Calculated properties

## Cs2SnBr3I3 (space group Fmm2), under biaxial strain of -1.2% in the (100) plane
DFT-PBE results
lattice parameter a: 11.76 angstrom
unit cell dimension b: 11.57 angstrom
c lattice constant: 11.63 angstrom
theoretical density: 4.218 g/cm3
mean nearest-neighbor separation: 3.060 angstrom
shortest center-to-vertex distance in the Br coordination polyhedron: 2.662 angstrom

## SnSi2CGe2 (space group Imm2), under biaxial strain of -1.2% in the (010) plane
DFT-PBE results
lattice parameter a: 3.790 angstrom
unit cell dimension b: 11.37 angstrom
c lattice constant: 5.354 angstrom
theoretical density: 4.781 g/cm3
mean nearest-neighbor separation: 2.120 angstrom
shortest center-to-vertex distance in the C coordination polyhedron: 1.890 angstrom

## Co3Ni2Si10 (space group I4/mmm)
DFT-PBE results
lattice parameter a: 3.799 angstrom
c lattice constant: 26.91 angstrom
theoretical density: 4.917 g/cm3
mean nearest-neighbor separation: 2.315 angstrom

## ordered W0.5Mo0.5N (space group P63/mmc), under biaxial strain of -1.6% in the (0001) plane
DFT-PBEsol results
lattice parameter a: 2.786 angstrom
c lattice constant: 11.53 angstrom
theoretical density: 13.19 g/cm3
mean nearest-neighbor separation: 2.147 angstrom
shortest center-to-vertex distance in the W coordination polyhedron: 2.186 angstrom
distance from tungsten to the furthest atom in its first coordination sphere: 2.186 angstrom

## MgCdNF (space group P3m1), at 1.5 GPa
DFT-PBEsol results
lattice parameter a: 3.489 angstrom
c lattice constant: 5.697 angstrom
theoretical density: 4.693 g/cm3
mean nearest-neighbor separation: 2.036 angstrom
shortest center-to-vertex distance in the N coordination polyhedron: 2.053 angstrom
distance from nitrogen to the furthest atom in its first coordination sphere: 2.057 angstrom

## Hf3Co2Si3 (space group Cmcm), under biaxial strain of -1% in the (001) plane
DFT-PBE results
lattice parameter a: 3.794 angstrom
unit cell dimension b: 9.868 angstrom
c lattice constant: 12.88 angstrom
theoretical density: 10.16 g/cm3
mean nearest-neighbor separation: 2.443 angstrom
shortest center-to-vertex distance in the Si coordination polyhedron: 2.253 angstrom

## FePt3 (space group P4/mmm), +2.25% biaxial strain in the (001) plane
DFT-PBEsol results
lattice parameter a: 3.960 angstrom
c lattice constant: 3.723 angstrom
theoretical density: 18.23 g/cm3
mean nearest-neighbor separation: 2.718 angstrom
shortest center-to-vertex distance in the Pt coordination polyhedron: 2.718 angstrom
distance from platinum to the furthest atom in its first coordination sphere: 2.800 angstrom
experiment: unstrained FePt3 (isoferroplatinum, Pm-3m): density = 18.41 g/cm³ (calculated from X-ray cell)

## MnRu11C4 (space group Amm2)
DFT-PBE results
lattice parameter a: 15.19 angstrom
unit cell dimension b: 2.757 angstrom
c lattice constant: 8.932 angstrom

## BaMnAu2 (space group P4/mmm)
DFT-PBEsol results
lattice parameter a: 3.430 angstrom
c lattice constant: 7.469 angstrom
theoretical density: 11.07 g/cm3
mean nearest-neighbor separation: 2.927 angstrom

## ordered Zr0.5Ti0.5Si (space group Pmc21), under biaxial strain of -2.4% in the (001) plane
DFT-PBEsol results
lattice parameter a: 3.612 angstrom
unit cell dimension b: 5.015 angstrom
c lattice constant: 6.890 angstrom
theoretical density: 5.196 g/cm3
mean nearest-neighbor separation: 2.492 angstrom
shortest center-to-vertex distance in the Si coordination polyhedron: 2.383 angstrom

## TiNb3Ru4 (space group P4/mmm)
DFT-PBE results
lattice parameter a: 6.361 angstrom
c lattice constant: 3.083 angstrom
theoretical density: 9.727 g/cm3
mean nearest-neighbor separation: 2.688 angstrom
shortest center-to-vertex distance in the Nb coordination polyhedron: 2.728 angstrom
distance from niobium to the furthest atom in its first coordination sphere: 3.181 angstrom

## ordered W0.125Mo0.875N (space group P-6m2), under biaxial strain of +1.6% in the (0001) plane
DFT-PBE results
lattice parameter a: 2.905 angstrom
c lattice constant: 22.63 angstrom
theoretical density: 9.714 g/cm3
mean nearest-neighbor separation: 2.173 angstrom
shortest center-to-vertex distance in the W coordination polyhedron: 2.150 angstrom
distance from tungsten to the furthest atom in its first coordination sphere: 2.150 angstrom

## Mg4Sn2SiGeN8 (space group P1)
DFT-PBEsol results
lattice parameter a: 5.545 angstrom
unit cell dimension b: 5.565 angstrom
c lattice constant: 6.747 angstrom
theoretical density: 4.532 g/cm3
mean nearest-neighbor separation: 1.925 angstrom

## CsGdHgSe3 (space group Cmcm)
PBE+U results
lattice parameter a: 4.346 angstrom
unit cell dimension b: 16.38 angstrom
c lattice constant: 11.25 angstrom
experiment: a = 4.238, b = 15.73, c = 11.011 Å (153 K, diffraction, on the paper's own axes)

## MgLaTl (space group P-62m), -1.6% uniaxial strain parallel to [11-20]
DFT-PBEsol results
lattice parameter a: 7.738 angstrom
c lattice constant: 4.810 angstrom
theoretical density: 7.416 g/cm3
mean nearest-neighbor separation: 3.079 angstrom
shortest center-to-vertex distance in the Mg coordination polyhedron: 2.963 angstrom
distance from magnesium to the furthest atom in its first coordination sphere: 3.757 angstrom
experiment: unstrained MgLaTl (P-62m): a = 7.813, c = 4.778 Å (diffraction)

## NaCuHBr2 (space group Pmmm), 5 GPa
DFT-PBE results
lattice parameter a: 3.420 angstrom
unit cell dimension b: 3.598 angstrom
c lattice constant: 7.016 angstrom
theoretical density: 4.758 g/cm3
mean nearest-neighbor separation: 2.307 angstrom
average nearest-neighbor distance at the 2-coordinate Cu site: 1.710 angstrom